[WC] SnGe4C (space group #119): atomic volume = 20.5 Å3/atom
[HISS] RuNb5 (space group #65): atomic volume = 16.9 Å3/atom
[MACE-MPA-0 (machine-learned potential)] In2ScGaN4 (space group #8), -1% biaxial strain in the (100) plane: atomic volume = 11.7 Å3/atom
[DFT (r2SCAN)] PbF3 (space group Fm-3m): atomic volume = 22.7 Å3/atom
[DFT-PBEsol] TaRuN (space group P4/nmm): atomic volume = 11.8 Å3/atom
[DFT-PBEsol] PbMg2GeN4 (space group #31): atomic volume = 13.3 Å3/atom
[DFT (r2SCAN)] B3 beryllium sulfide, at 4.5 GPa: atomic volume = 13.8 Å3/atom
[DFT (r2SCAN)] lutetium niobate (LuNbO4) (space group #14): atomic volume = 12.7 Å3/atom
[HISS] PbGeO4 (space group #113): atomic volume = 11.1 Å3/atom
[DFT (LDA)] Ga2InBAs3P (space group #8): atomic volume = 20.4 Å3/atom
[Stillinger-Weber (force field)] Zn3CdS3Te (space group #156): atomic volume = 23.3 Å3/atom
[MACE-MPA-0 (machine-learned potential)] ZnLiZr2Sc8 (space group #139): atomic volume = 22.6 Å3/atom
[DFT (r2SCAN)] GeSi7 (space group #160): atomic volume = 20.4 Å3/atom
[DFT-PBEsol] ScGaN2 (space group R-3m): atomic volume = 10.3 Å3/atom
[DFT (r2SCAN)] BeLiAs (space group #186): atomic volume = 13.4 Å3/atom; vs observed: BeLiAs (P4/nmm): volume = 14.57 Å³/atom (diffraction)
[DFT (r2SCAN)] PtHfSi (space group #189): atomic volume = 16.1 Å3/atom; vs observed: PtHfSi (Pnma): volume = 15.91 Å³/atom (diffraction)